First-principles data

## Nd₃CuSnSe₇ in P6₃, #173
r2SCAN+rVV10 results
remark: 4f levels left out
pressure derivative of the band gap: 21.0 meV/GPa
calculated bandgap volume deformation potential αV: -1.11 eV
calculated derivative of the smallest direct gap with respect to ln V: -1.26 eV
hydrostatic bulk modulus: 53.2 GPa

## RbY(TeO₃)₂ in Pnma, #62
r2SCAN meta-GGA results
pressure derivative of the band gap: -153 meV/GPa
calculated bandgap volume deformation potential αV: 3.14 eV
calculated derivative of the smallest direct gap with respect to ln V: 3.14 eV
hydrostatic bulk modulus: 20.6 GPa

## MgZn2WO6 in R3
r2SCAN meta-GGA results
pressure derivative of the band gap: 5.1 meV/GPa
calculated bandgap volume deformation potential αV: -0.80 eV
calculated derivative of the smallest direct gap with respect to ln V: -0.55 eV
hydrostatic bulk modulus: 156 GPa

## cadmium indium selenide in I4̄2m, #121
r2SCAN+rVV10 results
pressure derivative of the band gap: 12.0 meV/GPa
calculated bandgap volume deformation potential αV: -0.42 eV
calculated derivative of the smallest direct gap with respect to ln V: -0.42 eV
hydrostatic bulk modulus: 34.9 GPa

## MnO(SeO₄) in C2/c, #15
r2SCAN+U results
pressure derivative of the band gap: 48.6 meV/GPa
calculated bandgap volume deformation potential αV: -3.78 eV
calculated derivative of the smallest direct gap with respect to ln V: -3.71 eV
volume scaling exponent of the magnetic moment: 0.21
hydrostatic bulk modulus: 77.8 GPa

## C12H24CaCl2N6O7 in C2
r2SCAN+rVV10 results
pressure derivative of the band gap: -55.9 meV/GPa
calculated bandgap volume deformation potential αV: 0.98 eV
calculated derivative of the smallest direct gap with respect to ln V: 0.53 eV
hydrostatic bulk modulus: 17.4 GPa

## SrSnTe₂ in P4/mmm, #123
r2SCAN+rVV10 results
pressure derivative of the band gap: -52.6 meV/GPa
calculated bandgap volume deformation potential αV: 2.16 eV
calculated derivative of the smallest direct gap with respect to ln V: 2.16 eV
hydrostatic bulk modulus: 41.1 GPa

## Ti₂Pd₂InBi in I4̄2d, #122
r2SCAN meta-GGA results
pressure derivative of the band gap: 5.0 meV/GPa
calculated bandgap volume deformation potential αV: -0.59 eV
calculated derivative of the smallest direct gap with respect to ln V: -0.59 eV
hydrostatic bulk modulus: 118 GPa

## cesium hexafluoroosmate(IV) in P3̄m1, #164
r2SCAN meta-GGA results
pressure derivative of the band gap: -4.8 meV/GPa
calculated bandgap volume deformation potential αV: 0.12 eV
calculated derivative of the smallest direct gap with respect to ln V: 0.09 eV
volume scaling exponent of the magnetic moment: 0.02
hydrostatic bulk modulus: 24.9 GPa

## Ba₂Fe₂OS₂F₂ in I4/mmm, #139
r2SCAN meta-GGA results
pressure derivative of the band gap: -7.1 meV/GPa
calculated bandgap volume deformation potential αV: 0.52 eV
calculated derivative of the smallest direct gap with respect to ln V: 0.52 eV
volume scaling exponent of the magnetic moment: 0.11
hydrostatic bulk modulus: 73.5 GPa

## Ba₂NbVS₆ in C2/m, #12
r2SCAN meta-GGA results
pressure derivative of the band gap: -46.0 meV/GPa
calculated bandgap volume deformation potential αV: 2.65 eV
calculated derivative of the smallest direct gap with respect to ln V: 2.23 eV
volume scaling exponent of the magnetic moment: 0.76
hydrostatic bulk modulus: 57.7 GPa

## ScV₃O₉ in C2/c, #15
r2SCAN meta-GGA results
pressure derivative of the band gap: 18.1 meV/GPa
calculated bandgap volume deformation potential αV: -0.59 eV
calculated derivative of the smallest direct gap with respect to ln V: -0.33 eV
hydrostatic bulk modulus: 32.7 GPa

## LiCaSb in Pnma, #62
r2SCAN meta-GGA results
pressure derivative of the band gap: -92.2 meV/GPa
calculated bandgap volume deformation potential αV: 3.39 eV
calculated derivative of the smallest direct gap with respect to ln V: 3.39 eV
hydrostatic bulk modulus: 36.7 GPa

## strontium thioaluminate in I422, #97
r2SCAN meta-GGA results
pressure derivative of the band gap: -9.1 meV/GPa
calculated bandgap volume deformation potential αV: 0.35 eV
calculated derivative of the smallest direct gap with respect to ln V: 0.84 eV
hydrostatic bulk modulus: 37.9 GPa

## SrNi(SO4)2 in R-3
r2SCAN+U results
pressure derivative of the band gap: 16.0 meV/GPa
calculated bandgap volume deformation potential αV: -1.07 eV
calculated derivative of the smallest direct gap with respect to ln V: -1.70 eV
volume scaling exponent of the magnetic moment: -0.01
hydrostatic bulk modulus: 66.8 GPa

## K3BiS3 in P213
r2SCAN+rVV10 results
pressure derivative of the band gap: -8.4 meV/GPa
calculated bandgap volume deformation potential αV: 0.16 eV
calculated derivative of the smallest direct gap with respect to ln V: 0.15 eV
hydrostatic bulk modulus: 19.1 GPa

## BaAg2SnSeS3 in P1
r2SCAN+rVV10 results
pressure derivative of the band gap: -53.0 meV/GPa
calculated bandgap volume deformation potential αV: 2.02 eV
calculated derivative of the smallest direct gap with respect to ln V: 1.74 eV
hydrostatic bulk modulus: 38.1 GPa

## AgPdSbO₄ in Imma, #74
r2SCAN meta-GGA results
pressure derivative of the band gap: -0.6 meV/GPa
calculated bandgap volume deformation potential αV: 0.07 eV
calculated derivative of the smallest direct gap with respect to ln V: 0.07 eV
hydrostatic bulk modulus: 116 GPa

## Ac₃ScP₂N₆ in P3̄m1, #164
r2SCAN meta-GGA results
pressure derivative of the band gap: -2.5 meV/GPa
calculated bandgap volume deformation potential αV: 0.32 eV
calculated derivative of the smallest direct gap with respect to ln V: 0.72 eV
hydrostatic bulk modulus: 130 GPa

## La₂NiCoO₆ in R3̄, #148
r2SCAN+U results
pressure derivative of the band gap: 2.8 meV/GPa
calculated bandgap volume deformation potential αV: -0.49 eV
calculated derivative of the smallest direct gap with respect to ln V: -1.36 eV
volume scaling exponent of the magnetic moment: 0.76
hydrostatic bulk modulus: 177 GPa

## CuMnF6 in R-3
r2SCAN+U results
pressure derivative of the band gap: 29.9 meV/GPa
calculated bandgap volume deformation potential αV: -1.07 eV
calculated derivative of the smallest direct gap with respect to ln V: -0.23 eV
volume scaling exponent of the magnetic moment: 0.08
hydrostatic bulk modulus: 35.9 GPa

## C₂₁H₁₉P in P1, #1
r2SCAN+rVV10 results
pressure derivative of the band gap: -117 meV/GPa
calculated bandgap volume deformation potential αV: 1.32 eV
calculated derivative of the smallest direct gap with respect to ln V: 0.99 eV
hydrostatic bulk modulus: 11.3 GPa

## PdV₂S₄ in P1̄, #2
r2SCAN meta-GGA results
pressure derivative of the band gap: -81.8 meV/GPa
calculated bandgap volume deformation potential αV: 4.64 eV
volume scaling exponent of the magnetic moment: 0.83
hydrostatic bulk modulus: 56.7 GPa

## GaAl₂N₃ in Cm, #8
r2SCAN meta-GGA results
pressure derivative of the band gap: 38.9 meV/GPa
calculated bandgap volume deformation potential αV: -8.04 eV
calculated derivative of the smallest direct gap with respect to ln V: -8.04 eV
hydrostatic bulk modulus: 207 GPa

## Cd2Sn2As3P in C2
r2SCAN+rVV10 results
pressure derivative of the band gap: 72.4 meV/GPa
calculated bandgap volume deformation potential αV: -4.35 eV
calculated derivative of the smallest direct gap with respect to ln V: -4.35 eV
hydrostatic bulk modulus: 60.0 GPa

## Y₄N₂Te₂S in C2/m, #12
r2SCAN meta-GGA results
pressure derivative of the band gap: -32.0 meV/GPa
calculated bandgap volume deformation potential αV: 2.07 eV
calculated derivative of the smallest direct gap with respect to ln V: 1.38 eV
hydrostatic bulk modulus: 64.7 GPa

## In₃AlN₄ in Cm, #8
r2SCAN meta-GGA results
pressure derivative of the band gap: 20.9 meV/GPa
calculated bandgap volume deformation potential αV: -3.21 eV
calculated derivative of the smallest direct gap with respect to ln V: -3.21 eV
hydrostatic bulk modulus: 154 GPa
experiment: In0.75Al0.25N (alloy, P63mc): pressure slope of the gap 35 meV/GPa (approximate value)

## Ca₅Ga₂Sb₆ in Pbam, #55
r2SCAN+rVV10 results
pressure derivative of the band gap: -7.9 meV/GPa
calculated bandgap volume deformation potential αV: 0.35 eV
calculated derivative of the smallest direct gap with respect to ln V: 0.47 eV
hydrostatic bulk modulus: 43.7 GPa
experiment: bulk modulus 40.9 GPa (speed of sound)

## monazite-type strontium chromate(VI)
r2SCAN meta-GGA results
pressure derivative of the band gap: -0.6 meV/GPa
calculated bandgap volume deformation potential αV: 0.03 eV
calculated derivative of the smallest direct gap with respect to ln V: -0.05 eV
hydrostatic bulk modulus: 60.7 GPa
experiment: pressure slope of the gap 17 meV/GPa (give or take 5, of the indirect edge, by optical absorption, on a single crystal)

## calcium borohydride diammoniate in Pbcn, #60
r2SCAN+rVV10 results
pressure derivative of the band gap: 41.6 meV/GPa
calculated bandgap volume deformation potential αV: -0.86 eV
calculated derivative of the smallest direct gap with respect to ln V: -0.86 eV
hydrostatic bulk modulus: 20.6 GPa

## K2P3 in Fddd
r2SCAN+rVV10 results
pressure derivative of the band gap: -0.3 meV/GPa
calculated bandgap volume deformation potential αV: 0.01 eV
calculated derivative of the smallest direct gap with respect to ln V: -0.01 eV
hydrostatic bulk modulus: 20.6 GPa

## SrGeS2 in Pm
r2SCAN meta-GGA results
pressure derivative of the band gap: -11.5 meV/GPa
calculated bandgap volume deformation potential αV: 0.54 eV
calculated derivative of the smallest direct gap with respect to ln V: 0.44 eV
hydrostatic bulk modulus: 47.1 GPa